| Formula | Space group | System | Theory | Calculated bandgap [eV] | experiment |
|---|---|---|---|---|---|
| Ca1 Cu2 O2 | #15 | lattice fixed to that of Cu2PbO2 | SCAN | 1.67 | - |
| Al2 O6 Pb1 Sn1 | #164 | lattice fixed to that of PbAl2GeO6 | HSE06 | 0.00 | - |
| silver orthoborate (Ag3BO3) | #155 | uniaxial [0001] strain of +2.4%, laterally clamped | PBEsol | 0.00 | - |
| AgBiPCl | Pmn21 | +1.5% uniaxial strain along [100] | PBE+D3(BJ) | 0.68 | - |
| Hg1 S2 Sb1 | #156 | lattice fixed to that of HgSbSe2 | RPBE | 0.00 | - |
| Nb1 O5 Ta1 | #25 | - | HSE06@PBE | 3.87 | - |
| ScAlO3 | R3c | at 4 GPa | AM05 | 4.80 | - |
| As2 Te3 Y4 | #215 | - | r2SCAN | 0.28 | - |
| F3 N3 Sc4 | #5 | -1% [100] uniaxial strain | PBE | 1.95 | - |
| iron(II) chloride (FeCl2) | #166 | (0001) biaxial strain, ε = -0.75% | LDA (VWN) | 0.00 | - |
| lanthanum hexaboride (LaB6) | #221 | lattice fixed to that of CaB6 | PBEsol | 0.00 | - |
| PtAu2 | I4/mmm | - | LDA | 0.00 | - |
| C1 N2 Nb2 Ru1 | #12 | at a pressure of 8 GPa | SCAN | 0.00 | - |
| Al1 O2 Sb1 Se2 | #65 | - | HSE03 | 0.00 | - |
| α-cristobalite germania | #92 | - | PBE | 3.25 | GeO2 (rutile, P42/mnm): band gap = 4.68 eV (10 K, optical absorption) |
| ordered Sn0.25Ge0.75Te0.25Se0.75 | #6 | (001) biaxial strain, ε = +1.6% | LDA | 0.47 | - |
| Bi2FeAlO6 | R3 | - | HSE06 | 3.14 | - |
| Cl6 Ge1 Zn1 | - | 2D form | r2SCAN | 3.06 | - |
| calcium iridate (CaIrO3) | #63 | at a pressure of 4 GPa | r2SCAN | 0.00 | CaIrO3 (post-perovskite, Cmcm) at ambient pressure: band gap = 0.34 eV (resistivity) |
| Hf1 N7 Ti4 V2 | #160 | - | r2SCAN | 0.00 | - |
| ordered Rb0.5Li0.5F | #15 | - | HSE06@PBE | 8.64 | - |
| Hf4ZrTa5Si6 | P3 | - | r2SCAN | 0.00 | - |
| ordered LiCd0.5Zn0.5F3 | #146 | +0.8% [11-20] uniaxial strain | WC | 4.02 | - |
| Al1 Ga2 N4 Y1 | #6 | (001) biaxial strain, ε = +1.6% | LDA | 1.27 | - |
| Bi2 Ge1 S7 Sb2 | #156 | - | PBE0@PBE | 1.40 | - |
| Ge6 Si5 Sn1 | #6 | -1.6% [100] uniaxial strain | PW91 | 0.26 | - |
| Al1 B1 N2 | #156 | - | LDA | 3.57 | - |
| rutile zinc difluoride | #136 | +2.4% biaxial strain parallel to (001), zero out-of-plane strain | PBE0@PBE | 6.70 | unstrained ZnF2 (P42/mnm): band gap = 7.0 eV |
| Al1 B1 Li2 O6 Zr1 | #160 | - | PBE | 3.14 | - |
| tin diiodide (SnI2) | - | 2D form | HSE06 | 2.67 | - |
| O8 Si3 Ti1 | #143 | at a pressure of 1.5 GPa | LAK | 4.96 | - |
| MgGeBr6 | - | sheet | WC | 1.67 | - |